Simulation summary

With r2SCAN+rVV10, we obtain for SnPBr (space group P3m1) (using the SnAsBr cell parameters) (remark: without LO-TO splitting) a maximum zone-center phonon frequency (no LO-TO splitting) of 301 cm-1. With r2SCAN meta-GGA, we obtain for cubic barium titanate (space group Pm-3m) ([110] axis strained by -2.4%, remaining dimensions unchanged) (remark: without LO-TO splitting) a maximum zone-center phonon frequency (no LO-TO splitting) of 499 cm-1. Experiment gives unstrained BaTiO3 (P4mm) a highest zone-centre phonon of 515 cm⁻¹ (single crystal, Raman).